DFT results

According to r2SCANh, Rb3Ta2AsS11 [Cc] has a volume per atom of 27.1 Å3/atom. In experiments on it, the volume is 25.67 Å³/atom (100 K, diffraction).
At the r2SCAN level, Ga2SnGeS6 [Fdd2] shows a volume per atom of 24.4 Å3/atom. In experiments on it, the volume is 23.79 Å³/atom (298 K, diffraction).
At the r2SCAN+D3 level, hexagonal TaSi2 shows a volume per atom of 14.2 Å3/atom. When TaSi2 (P6422) is measured, the volume is 14.47 Å³/atom (diffraction).
At the rVV10 level, cubic KTaO3 shows a volume per atom of 13.2 Å3/atom. When KTaO3 (Pm-3m) is measured, the volume is 12.69 Å³/atom (298 K, diffraction).
At the r2SCAN+D4 level, trigonal FeBr2 [No. 164] shows a volume per atom of 25.3 Å3/atom. Measurements on FeBr2 (P-3m1) find a volume of 25.63 Å³/atom (293 K, diffraction).
According to AM05, rock-salt EuS has a volume per atom of 23.6 Å3/atom. Experimentally, it has a volume of 26.58 Å³/atom (diffraction).
According to HSEsol, trigonal Ba3Bi2TeO9 [No. 165] has a volume per atom of 16.0 Å3/atom. In experiments on it, the volume is 16.41 Å³/atom (diffraction).
At the BLYP level, orthorhombic GdFeO3 [No. 62] shows a volume per atom of 12.1 Å3/atom. In experiments on it, the volume is 11.50 Å³/atom (diffraction).
At the r2SCAN+D4 level, tetragonal La5Si3 [No. 140] shows a volume per atom of 28.0 Å3/atom. Measurements on it find a volume of 28.05 Å³/atom (diffraction).
At the B3LYP level, monoclinic Pr2Te4O11 [No. 15] shows a volume per atom of 16.8 Å3/atom. Measurements on Pr2Te4O11 (C2/c) find a volume of 15.30 Å³/atom (diffraction).
According to HSE06, defect chalcopyrite CdGa2S4 has a volume per atom of 23.1 Å3/atom. Experiment gives it a volume of 22.37 Å³/atom (diffraction).
According to r2SCAN, B2 CuZn has a volume per atom of 12.4 Å3/atom. Measurements on it find a volume of 12.77 Å³/atom (diffraction).
According to MS2, trigonal TiBr2 [No. 164] has a volume per atom of 28.7 Å3/atom.
At the HSE06 level, luberoite (Pt5Se4) shows a volume per atom of 18.5 Å3/atom. In experiments on it, the volume is 18.35 Å³/atom (diffraction).
At the r2SCANh level, double hexagonal close-packed La shows a volume per atom of 38.1 Å3/atom. As measured, La (P63/mmc) has a volume of 37.42 Å³/atom (diffraction).
According to PBE+D3, orthorhombic PbB4O7 [No. 31] has a volume per atom of 8.7 Å3/atom. Experimentally, PbB4O7 (Pmn21) has a volume of 8.58 Å³/atom (293 K, diffraction).